1. BaZnSe2 (P3121): r2SCAN meta-GGA atomic volume 30.6 Å^3/atom
2. CuFeO2 (I-42d, #122): r2SCAN meta-GGA atomic volume 11.6 Å^3/atom; vs expt.: CuFeO2 (R-3m): volume 11.41 Å³/atom (diffraction)
3. AcPaO4 (C2/c), no spin: r2SCAN meta-GGA atomic volume 15.3 Å^3/atom
4. NaMn2F6 (P21/c, #14): r2SCAN meta-GGA atomic volume 12.6 Å^3/atom
5. ThNCl (P4/nmm, #129): r²SCAN+rVV10 atomic volume 19.2 Å^3/atom
6. LiPb2CuO4 (I4mm, #107): r2SCAN meta-GGA atomic volume 15.9 Å^3/atom
7. Zr4TcB2As (Amm2, #38): r2SCAN meta-GGA atomic volume 15.8 Å^3/atom
8. CeIrAl (Pnma, #62): r2SCAN meta-GGA atomic volume 19.7 Å^3/atom